KNaMg2Bi2 [P4mm]
functional: vdW-DF2
enthalpy of formation: -0.49 eV atom⁻¹

WHfO4 [Cmmm]
functional: r2SCAN
enthalpy of formation: -2.68 eV atom⁻¹

Al3BP3As [Pmm2]
functional: r2SCAN
enthalpy of formation: -0.48 eV atom⁻¹

Al3CuNiRh [Amm2]
functional: r2SCAN+rVV10
enthalpy of formation: -0.51 eV atom⁻¹

VTi2CN2 [Cm]
functional: r2SCAN
remark: doubtful
enthalpy of formation: -1.09 eV atom⁻¹

ZnCdSSe [P-4m2]
functional: WC
remark: doubtful: it includes the strain energy of another functional's geometry
enthalpy of formation: -0.65 eV atom⁻¹

CdNaCsTe2 [I-4m2]
functional: BLYP
enthalpy of formation: -1.02 eV atom⁻¹

Au3Cu [P4/mmm]
functional: r2SCAN
enthalpy of formation: -0.04 eV atom⁻¹
expt.: Au3Cu (phase not stated): formation enthalpy -16.1 kJ/mol, or -0.0417 eV/atom (298 K)

CuCoW [Imm2]
functional: RPA@r2SCAN
enthalpy of formation: 0.24 eV atom⁻¹

A15 V3Au [Pm-3n]
functional: r2SCAN
enthalpy of formation: -0.08 eV atom⁻¹

AsSeBr [R3m]
functional: SOGGA
remark: doubtful: it includes the strain energy of another functional's geometry
enthalpy of formation: -0.35 eV atom⁻¹

AuRb2I [R3m]
functional: PET-OMat-S (machine-learned potential)
enthalpy of formation: -0.92 eV atom⁻¹

Zn3Sn3Sb4P2 [Cm]
functional: MACE-MPA-0 (machine-learned potential)
enthalpy of formation: -0.06 eV atom⁻¹

Hf2Zn2SO5 [P1]
functional: HSE06
enthalpy of formation: -2.44 eV atom⁻¹

Cd3MgSeTe3 [R3m]
functional: r2SCAN
enthalpy of formation: -0.75 eV atom⁻¹

AlIn3Sb2As2 [C2]
functional: SevenNet-0 (machine-learned potential)
enthalpy of formation: -0.21 eV atom⁻¹

AuNaC2 [P4/mmm]
functional: PBEsol+D3(BJ)
enthalpy of formation: 0.43 eV atom⁻¹

AlPtSr [P-62m]
functional: vdW-DF-cx
enthalpy of formation: -0.77 eV atom⁻¹

HgZnO2 [C2/c]
functional: HSE06
enthalpy of formation: -0.78 eV atom⁻¹

AgNi7 [Fm-3m]
functional: rev-vdW-DF2
enthalpy of formation: 0.14 eV atom⁻¹

Ba2MgS2Cl2 [I4/mmm]
functional: PBEsol
enthalpy of formation: -2.12 eV atom⁻¹

SnCu3 [I4/mmm]
functional: MACE-MPA-0 (machine-learned potential)
enthalpy of formation: 0.02 eV atom⁻¹
expt.: SnCu3 (phase not stated): formation enthalpy -8 kcal/mol

InNi2Pd [P4/mmm]
functional: HSE06
remark: doubtful: it relaxed to a cell whose proportions differ from the given one's by over 8%
enthalpy of formation: -0.34 eV atom⁻¹

Y2MgN [P63/mmc]
functional: LDA
remark: doubtful: it includes the strain energy of another functional's geometry
enthalpy of formation: -1.00 eV atom⁻¹

In2GeS [I-42d]
functional: r2SCAN
enthalpy of formation: -0.35 eV atom⁻¹

L11 PtPd
functional: OFR2
remark: doubtful: it includes the strain energy of another functional's geometry
enthalpy of formation: -0.04 eV atom⁻¹

Ga4GeAs2Se [I-42m]
functional: r2SCAN
enthalpy of formation: -0.41 eV atom⁻¹

Cu2GeSe3 [P31m]
functional: vdW-DF2
enthalpy of formation: -0.22 eV atom⁻¹
expt.: Cu2GeSe3 (Cc): formation enthalpy -170 kJ/mol (at 298 K, by electromotive force measurements)

LiAg2AsTe4 [I-4]
functional: PBEsol
enthalpy of formation: -0.09 eV atom⁻¹

GaAl2YN4 [Pmm2]
functional: r2SCAN
enthalpy of formation: -1.25 eV atom⁻¹

LaSrSi2 [Pmc21]
functional: r2SCAN
enthalpy of formation: -0.64 eV atom⁻¹

PbCa2S3 [P-3m1]
functional: PET-MAD-S 1.6 (machine-learned potential)
enthalpy of formation: -1.88 eV atom⁻¹